{"formula": "K3V(O2)4", "sg": "I-42m", "experiment": "highest zone-centre phonon = 888 cm⁻¹ (powder, room-temperature Raman)", "xc": "r2SCAN meta-GGA", "remark": "without LO-TO splitting", "highest optical phonon frequency at Γ [cm^-1]": 965}
{"formula": "MgIr3Si7", "sg": "#167", "xc": "r2SCAN meta-GGA", "remark": "without LO-TO splitting", "highest optical phonon frequency at Γ [cm^-1]": 443}
{"formula": "Hg3BeS4", "sg": "#121", "xc": "r2SCAN meta-GGA", "remark": "without LO-TO splitting", "highest optical phonon frequency at Γ [cm^-1]": 489}
{"formula": "AgCo5S8", "sg": "F-43m", "xc": "r2SCAN meta-GGA", "remark": "without LO-TO splitting", "highest optical phonon frequency at Γ [cm^-1]": 432}
{"formula": "NaLiCO3", "sg": "#174", "xc": "r2SCAN meta-GGA", "remark": "has imaginary modes; without LO-TO splitting", "highest optical phonon frequency at Γ [cm^-1]": 1587}
{"formula": "tau-Zr2Ni21B6", "xc": "r2SCAN meta-GGA", "remark": "without LO-TO splitting", "highest optical phonon frequency at Γ [cm^-1]": 561}
{"formula": "Sr2LaBiO6", "sg": "#148", "xc": "r2SCAN meta-GGA", "remark": "without LO-TO splitting", "highest optical phonon frequency at Γ [cm^-1]": 638}
{"formula": "LaY3Al4O12", "sg": "#155", "xc": "r2SCAN meta-GGA", "remark": "has imaginary modes; without LO-TO splitting", "highest optical phonon frequency at Γ [cm^-1]": 773}
{"formula": "ZnV2O4", "sg": "#88", "xc": "r2SCAN+U", "remark": "without LO-TO splitting", "highest optical phonon frequency at Γ [cm^-1]": 679}
{"formula": "Mg2GeO4", "sg": "#70", "experiment": "Mg2GeO4 (Fd-3m): highest zone-centre phonon = 777 cm⁻¹ (powder, Raman)", "xc": "r2SCAN meta-GGA", "remark": "has imaginary modes; without LO-TO splitting", "highest optical phonon frequency at Γ [cm^-1]": 801}
{"formula": "Fe4O(PO4)2", "sg": "#14", "xc": "r2SCAN+U", "remark": "without LO-TO splitting", "highest optical phonon frequency at Γ [cm^-1]": 1131}
{"formula": "In2SnS", "sg": "#122", "xc": "r2SCAN+rVV10", "remark": "without LO-TO splitting", "highest optical phonon frequency at Γ [cm^-1]": 232}